Simulation summary

Fe8Co4SnGe3 in P-43m / SevenNet-l3i5 (machine-learned potential) / volume 12.2 Å³ per atom
GeSiO4 in I41md / r²SCAN / volume 8.5 Å³ per atom
triclinic C₁₄H₁₄N₄O₆ in P1̄ / rVV10 / volume 8.8 Å³ per atom [lab value: volume = 9.12 Å³/atom (100 K, diffraction)]
C6H9GaF3NO in P21/c / HSE06+D3(BJ) / volume 10.0 Å³ per atom
CdI2-type silicon disulfide / HSE06+D3 / volume 18.3 Å³ per atom [lab value: SiS2 (I-42d): volume = 21.34 Å³/atom (diffraction)]
tetragonal zinc cadmium mercury selenide (Zn₂CdHgSe₄) in I4̄2m / GGA-PBEsol / volume 25.3 Å³ per atom
MgCu5S3Te3 in P3m1 / PET-OMAD-S (machine-learned potential) / volume 21.0 Å³ per atom
tetragonal Ba-Mg-Al-Ga compound Ba₄Mg₄AlGa₃ in I4mm, uniaxial strain ∥ [110]: +1.5% / PET-OMat-S (machine-learned potential) / volume 31.6 Å³ per atom